Calculated properties

Crystal; Space group; Functional; Result; measured
CeRh3; Pm-3m; r2SCAN; net moment 0.0 μB per atom; -
langasite-type Sr3Ga3TaSi2O14; -; HSEsol; energy of formation -2.9 eV per atom; -
rutile-type IrO2; -; HSE06, corrected for spin-orbit coupling; energy of formation -0.8 eV per atom; formation enthalpy = -57.4 kcal/mol (298 K)
HgF; I4/mmm; HSE06; calculated least direct gap 3.89 eV; -
scheelite-type LiLuF4; -; RPBE; "lattice constant a 5.275 Å; lattice constant c 10.819 Å"; a = 5.132, c = 10.59 Å (scheelite type)
NaCl-type YbS; -; r²SCANh; "elastic constant C33 158 GPa; elastic constant C44 39.8 GPa; elastic constant C66 39.8 GPa"; -
Au2HfAl; Fm-3m; r²SCAN+D4; energy of formation -0.5 eV per atom; -
AlCl3; C2/m; HSE06+D3; "lattice constant a 5.890 Å; lattice constant b 10.192 Å; lattice constant c 6.094 Å; cell angle β 108.37 degrees"; a = 5.914, b = 10.234, c = 6.148 Å (diffraction structure refinement, on the paper's own axes)